crystal	space group	system	functional	remark	V/N [Å^3/atom]	observed
intermetallic NbW	Cmmm	-	optB88-vdW	-	17	-
Al3GaO6	R3	-	MACE-MPA-0+D3(BJ) (machine-learned potential)	-	9	-
alpha-Ti	P63/mmc	-	DFT (PBE)	-	17	volume = 17.64 Å³/atom (diffraction)
Mn₂Fe₂N (manganese iron nitride)	Cmmm	-2.25% uniaxial strain along [001]	PET-OMat-S (machine-learned potential)	-	10	-
In	Pm-3m	-	LDA+SOC	-	26	In (I4/mmm): volume = 26.02 Å³/atom (diffraction)
Bi	P4/nmm	-	CHGNet 0.3.0 (machine-learned potential)	doubtful	35	Bi (R-3m): volume = 34.99 Å³/atom (4 K, diffraction)
SnCdSeTe	P6̄m2	-	DFT (LDA)	-	33	-
PdSi (palladium monosilicide)	P2₁3	-	DFT (r2SCAN)	-	14	PdSi (Pnma): volume = 14.65 Å³/atom (diffraction)
intermetallic ThHg₂	P6₃/mmc	-3.6% biaxial strain in the (10-10) plane	MACE-MPA-0 (machine-learned potential)	-	25	unstrained ThHg2 (P63/mmc): volume = 25.12 Å³/atom (diffraction)
WMoSi₄ (tungsten molybdenum silicide)	P2	-	DFT (PBEsol)	-	13	-
ZnPb₂SeTe₂	I4mm	-	DFT (r2SCAN)	-	30	-
double perovskite ReCaBa₂O₆	Fm3̄m	at 3 GPa	MACE-MPA-0 (machine-learned potential)	-	15	ReCaBa2O6 (Fm-3m) at ambient pressure: volume = 14.66 Å³/atom (diffraction)
BN (boron nitride)	P6̄m2	-1.6% biaxial strain in the (0001) plane	rev-vdW-DF2	-	9	unstrained BN (F-43m): volume = 5.91 Å³/atom (diffraction)
TaNb3P4	Pmmm	-	DFT (PBE)	-	16	-
Na₄LiF₅ (sodium lithium fluoride)	I4/mmm	-1% biaxial strain in the (001) plane	DFT (r2SCAN)	-	11	-
CuZnO₂ (copper zinc oxide)	P4/nmm	-	MACE-MPA-0 (machine-learned potential)	-	13	-